DFT results

compound	space group	case	theory	remark	calculated band gap [eV]	measured
CdHgSe4Zn2	Pm	-	GW (G₀W₀@PBEsol)	-	1.0	-
Ca4Ir2N4NiPt	Fmmm	-	PBEsol	-	0.0	-
monoclinic Al2O4Sr	-	-	revM11	-	11.4	band gap 6.5 eV
AlMg2NaTe4	I-42m	-	HSE06	-	3.1	-
Se6Ti2Zr	C2/m	-	HSE06+D3(BJ)	doubtful	0.2	-
CsK3S2	Fmmm	-	HSE06	-	3.0	-
Cs2CuKRb2Sb2	R-3m	(10-10) biaxial strain, ε = +2%	MS2	-	1.0	-
3R-MoSe2	-	under uniaxial strain of +2% in the [0001] direction, other dimensions fixed	HLE17	-	1.2	MoSe2 (3-layer polytype, R3m): optical gap 1.4 eV (nanostructure, 2 layers, 4 K, photoluminescence)
Heusler Co2MnSi	-	(001) biaxial strain, ε = +2.4%	TM	-	0.0	unstrained Co2MnSi (full-Heusler, Fm-3m): band gap 0 eV (metallic, no gap)
SrNb2O6	P-31m	-2.4% biaxial strain in the (0001) plane	DD-r²SCANH	-	6.4	unstrained SrNb2O6 (P21/c): band gap 4.18 eV (powder, UV-vis diffuse reflectance absorption edge)
BaMnSb	P4/nmm	-	HSE06	not the ground state	0.0	-
AgInS2	Amm2	-	HSE06	-	0.0	AgInS2 (phase not stated): band gap 1.87 eV (approximate)
BaVAs2O8	C2/m	at 15 GPa	PBEsol+DMFT	-	0.4	-
Al4As5In2Sb	P3m1	-	PBEsol	-	0.4	-
Ca2MgMoO6	P-1	on the lattice of Sr2MgMoO6	PBE0	-	4.4	-
GeNi2Y	P6_3/mmc	-	SCAN+rVV10	-	0.0	-
CLiN	Pnma	applied [001]–[010] shear of +3.6%	r²SCAN	-	5.9	-
Tl3Ga3Se4Te2	-	sheet	rSCAN	-	0.8	-
Br6OsTl	R-3m	-	HSE06	-	1.4	-
GeSb4Se7	P-3m1	-	B3PW91	doubtful	0.7	-
Ca2O7Sb2	P2_1	-	HSE06	-	2.1	Ca2O7Sb2 (Imma): optical gap 4.5 eV (from a Tauc plot, at an unstated temperature, by diffuse reflectance, on a powder)
Ta2Ru5Co	P4/mmm	+1.5% biaxial strain in the (100) plane	BEEF-vdW	-	0.0	-
In4S4Sn	Pa-3	-	HSE06	-	2.1	-
Ba2CaF2Se2	P-4m2	-	GLLB-SC	-	5.4	-